Simulation summary

rhombohedral Ba2MnSnO6 (#166) by r²SCAN => enthalpy of formation -2.5 eV/atom
tetragonal Na2BaSb2 (#139) by r2SCAN+rVV10 => enthalpy of formation -0.8 eV/atom
rhombohedral K2Sc2GeTe5 (#160) by r2SCAN+rVV10 => enthalpy of formation -1.2 eV/atom
monoclinic Ca3Ga2As4 (#15) by HSE06 => calculated smallest direct gap 1.36 eV
tetragonal ordered Rb0.2K0.8Cl (#87) by r2SCAN+rVV10 => density 1.99 g/cm³, energy above the lowest-energy combination of other phases 44 meV atom⁻¹, cohesive energy per atom 3.35 eV/atom
cubic UAu5 (#216) by r²SCAN => enthalpy of formation -0.3 eV/atom
NiCN2 (Pnnm) by r²SCAN => average volume per atom 10 Å3/atom [expt.: NiCN2 (P63/mmc): volume = 9.98 Å³/atom (293 K, diffraction)]
Cs2FeCl6 (Fm-3m) by r2SCAN+U+rVV10 => largest site-resolved magnetic moment 3.79 Bohr magnetons, saturation magnetization 0.18 T, unsigned degree of spin polarisation at E_F 100 %, min(E_non-FM) − E_FM 37 meV per magnetic atom
tetragonal KNiAuF6 (#119) by HSE06 => calculated VBM–CBM gap 2.6 eV
glaserite-type Rb1.5Na0.5RuO4 by a test of r2SCAN's magnetic order (no splitting calculated) => mean AM spin splitting at the HSE06 level 0.000 eV
rhombohedral K2AgCuF6 (#146) by HSE06 => calculated smallest direct gap 2.39 eV
rhombohedral MgTeO3·6H2O (#146) by r2SCAN+D3 => magnetic moment 0.0 Bohr magnetons per atom
AgInSnS4 (Imma) by HSE06 => calculated smallest direct gap 1.62 eV
orthorhombic SrNiO2 (#63), non-spin-polarized by r2SCAN+U => average volume per atom 14 Å3/atom [expt.: SrNiO2 (Cmcm): volume = 14.34 Å³/atom (diffraction)]
BaHgSn (P-6m2) by r²SCAN => magnetic moment 0.0 Bohr magnetons per atom
hexagonal Mg2Hf2CuP4 (#187) by r²SCAN => average volume per atom 18 Å3/atom
Fr2PdBr4 (I4/mmm) by r2SCAN+rVV10 => average volume per atom 43 Å3/atom
rhombohedral Li2Pt2Al3Sn (#160) by r²SCAN => magnetic moment 0.0 Bohr magnetons per atom
orthorhombic PbLu2Se4 (#65) by r2SCAN+rVV10 => density 7.85 g/cm³, cohesive energy per atom 4.78 eV/atom, DOS(E_F) 0.119 per eV per atom [expt.: PbLu2Se4 (orthorhombic, Pnma): density = 7.8206 g/cm³ (calculated from X-ray cell)]
cubic K3Ag (#225) by r²SCAN => magnetic moment 0.0 Bohr magnetons per atom
cubic CsEuCl3 (cesium europium chloride) (#221) by PBE => magnetic moment 1.4 Bohr magnetons per atom
Mg3SiSe4I2 (Pnma) by r²SCAN => average volume per atom 26 Å3/atom
BaAuIn2 (Cmcm) by r²SCAN => calculated VBM–CBM gap 0.0 eV
hexagonal silver nickelate (#194) by r2SCAN+rVV10 => enthalpy of formation -0.8 eV/atom